First-principles data

DD-RSH-CAM run on delafossite AgInO2 in R-3m, Mn substituting for In, 1 in 7 (remark: doubtful) finished: calculated widest DOS gap near the Fermi level E_F = 2.470 eV; vs observed: undoped AgInO2 (3-layer polytype, R-3m): band gap 2.05 eV (powder, diffuse reflectance)